Calculated properties

## monoclinic C6NH6Br3 [P21/m, monoclinic], -2% biaxial strain in the (001) plane
r2SCAN+D3(BJ) results
lattice constant a: 8.124 Å
lattice constant b: 6.366 Å
lattice constant c: 8.631 Å
density: 2.565 g/cm³
mean distance to the nearest neighbour: 1.300 Å
shortest distance from H to its first shell of neighbours: 1.037 Å

## monoclinic C4H4As8 [P21/c, monoclinic], at 8 GPa
DFT (r2SCAN) results
lattice constant a: 9.771 Å
lattice constant b: 5.723 Å
lattice constant c: 11.38 Å
density: 4.756 g/cm³
mean distance to the nearest neighbour: 1.616 Å
shortest distance from H to its first shell of neighbours: 1.084 Å

## trigonal PdNi6Cu3Sn2 [P-3m1, trigonal]
DFT (r2SCAN) results
lattice constant a: 4.142 Å
lattice constant c: 10.19 Å
density: 9.721 g/cm³
mean distance to the nearest neighbour: 2.503 Å

## hexagonal La6CoSn2 [P-62m, hexagonal], +0.75% biaxial strain in the (0001) plane
DFT (r2SCAN) results
lattice constant a: 8.527 Å
lattice constant c: 4.443 Å
density: 6.705 g/cm³
mean distance to the nearest neighbour: 3.171 Å
shortest distance from Co to its first shell of neighbours: 2.908 Å
longest distance from Co to its first shell of neighbours: 2.908 Å

## trigonal In2Al4N3As3 [P3m1, trigonal]
DFT (r2SCAN) results
lattice constant a: 3.667 Å
lattice constant c: 18.31 Å
density: 4.705 g/cm³
mean distance to the nearest neighbour: 2.137 Å
shortest distance from In to its first shell of neighbours: 2.176 Å
longest distance from In to its first shell of neighbours: 2.207 Å

## hexagonal CoNi5 [P-62m, hexagonal], -2% biaxial strain in the (0001) plane
DFT (PBEsol) results
lattice constant a: 4.159 Å
lattice constant c: 4.053 Å
density: 9.638 g/cm³
mean distance to the nearest neighbour: 2.399 Å
shortest distance from Ni to its first shell of neighbours: 2.396 Å
longest distance from Ni to its first shell of neighbours: 2.456 Å

## trigonal W2CrTe4Se2 [P3m1, trigonal], spins ferromagnetic
r2SCAN+rVV10 results
lattice constant a: 3.512 Å
lattice constant c: 20.89 Å
density: 8.098 g/cm³
mean distance to the nearest neighbour: 2.656 Å

## ZnS [P63mc], +3% biaxial strain in the (0001) plane
DFT (r2SCAN) results
lattice constant a: 3.924 Å
lattice constant c: 42.77 Å
density: 3.972 g/cm³
mean distance to the nearest neighbour: 2.341 Å
shortest distance from Zn to its first shell of neighbours: 2.337 Å
longest distance from Zn to its first shell of neighbours: 2.379 Å
measured: unstrained ZnS (phase not stated): density 4100 kg/m³ (Ag-activated scintillator)

## VMnCo4Ga2 [R-3m]
DFT (r2SCAN) results
lattice constant a: 4.037 Å
lattice constant c: 39.87 Å
density: 8.519 g/cm³
mean distance to the nearest neighbour: 2.439 Å
shortest distance from V to its first shell of neighbours: 2.408 Å
longest distance from V to its first shell of neighbours: 2.510 Å

## orthorhombic Cu2Al4AsPSe4 [C222, orthorhombic]
DFT (r2SCAN) results
lattice constant a: 5.548 Å
lattice constant b: 16.84 Å
lattice constant c: 5.549 Å
density: 4.207 g/cm³
mean distance to the nearest neighbour: 2.396 Å

## tetragonal Ta4N5 [I4/m, tetragonal]
DFT (r2SCAN) results
lattice constant a: 6.876 Å
lattice constant c: 4.272 Å
density: 13.05 g/cm³
mean distance to the nearest neighbour: 2.106 Å
shortest distance from Ta to its first shell of neighbours: 2.074 Å
longest distance from Ta to its first shell of neighbours: 2.214 Å
measured: a = 6.835, c = 4.272 Å

## monoclinic Ni3AgSb2Bi [Cm, monoclinic], -0.75% uniaxial strain along [001]
DFT (r2SCAN) results
lattice constant a: 12.54 Å
lattice constant b: 4.119 Å
lattice constant c: 5.004 Å
density: 9.612 g/cm³
mean distance to the nearest neighbour: 2.551 Å
shortest distance from Ag to its first shell of neighbours: 2.678 Å